DFT results

DFT-PBE gives a (110) thin film of InSb (about 9 Å thick, with Bi for the outermost Sb) an ionization energy of 4.17 eV.
DFT-PBEsol predicts that the (100) surface of Sc2AlN3 (space group Cmc21) (10.6 Å film) has a surface energy γ of 1.57 J/m2.
PET-OMat-S (machine-learned potential) predicts that ruthenium incorporated on the iron sublattice in FeNiAs4 (space group R-3m, rhombohedral) (1 in 4) has an energy of substitution of -0.13 eV.
DFT-r2SCAN predicts that ScIn2AlN4 (space group Pmm2, orthorhombic) has a cell volume per atom of 11.3 Å^3/atom.
GW (G0W0 from PBEsol) gives ordered Mg0.5Zn0.5O (space group P-4m2, tetragonal) a theoretical band gap of 3.74 eV. In the lab, Mg0.5Zn0.5O (alloy, P63mc) shows a band gap of 4.5 eV (film).
DFT-PBE predicts that Ag3AsS4 (space group Pmn21, orthorhombic) (remark: doubtful: it includes the strain energy of another functional's geometry) has a ΔH_f of -0.07 eV/atom.
DFT-PBEsol predicts that a nanosheet of alpha-PbO (2 layers) has a theoretical smallest direct gap of 2.188 eV. In experiments on bulk PbO (P4/nmm), the smallest direct gap is 2.84 eV (300 K, optical absorption).
DFT (LDA) predicts that silicon incorporated on the phosphorus sublattice in InPS4 (space group I-4, tetragonal) (1 in 5) has a theoretical widest band gap in the vicinity of the Fermi level of 2.169 eV and a theoretical HOMO-LUMO gap of 0.000 eV. Measurements on undoped InPS4 (I-4) find a band gap of 3.44 eV.
PBE+D3(BJ) predicts that a sheet of 3R-MoSe2 (space group R3m) (5 layers) has a cleavage energy of 0.58 J/m2.
DFT-PBE predicts that a (110) thin film of TiAl (about 10 Å thick ({100} on the underlying cubic axes), with Si for the outermost Al) has an E_vac − E_F of 3.67 eV.
DFT-PBE predicts that Al substituting for Si (next to 4 Ge, 2 Si, 4 Ti and 2 W) in WTi3Si3Ge (space group Pm) (16.7% Al) has an electronic density of states near the Fermi level (within about 0.4 eV) of 0.589 states/eV per atom.
SevenNet-0+D3(BJ) (machine-learned potential) predicts that a neutral sulfur antisite on the selenium site in ordered InSe0.5S0.5 (space group P-3m1, trigonal) (under -1.5% of biaxial strain in the (0001) plane, 32-atom cell, from the pure elements) has a ΔE_f of -0.26 eV.